DFT results

| crystal | space group | system | lab value | functional | result |
|---|---|---|---|---|---|
| tetragonal ordered Hg₀.₂₅Cd₀.₇₅Se | P4̄m2, #115 | - | - | r²SCAN+rVV10 | elongation of the equilibrium crystal shape 1; Wulff shape flatness 1.69; proportion of the equilibrium particle surface occupied by the dominant facet type 38 %; Wulff-shape surface energy Σγ_hkl A_hkl/ΣA_hkl 0.363 J/m2; formation energy of a 5 nm nanoparticle -0.509 eV atom⁻¹; equilibrium morphology sphericity 0.85 |
| tetragonal CoCd₃Zn₄Sn₈Sb₁₆ | I4̄, #82 | - | - | r²SCAN+rVV10 | ρ 5.76 g/cm3; E_hull (compound itself excluded from the hull) 46 meV/atom; cohesive energy of the solid 2.79 eV atom⁻¹ |
| α-zirconium tungstate | - | - | band gap = 4.0 eV | HSE06 | calculated bandgap 5.20 eV |
| YAg16Ga7B8S32 | I-4 | - | - | r²SCANh | calculated bandgap 2.72 eV |
| tetragonal MnFeGa₂ | P4/mmm, #123 | - | - | r2SCAN | modulus of rigidity 65 GPa; elastic modulus 165 GPa |
| monoclinic Ag₃TeS | P2₁/c, #14 | - | - | r²SCAN+rVV10 | ΔHf -0.06 eV atom⁻¹ |
| rhombohedral Zr₂MnFe₃ | R3̄m, #166 | (011̄5) surface | - | r2SCAN | WF 3.85 eV |
| orthorhombic NiPdTe | Pnma, #62 | (210) surface, non-spin-polarized | - | PBEsol | WF 4.49 eV |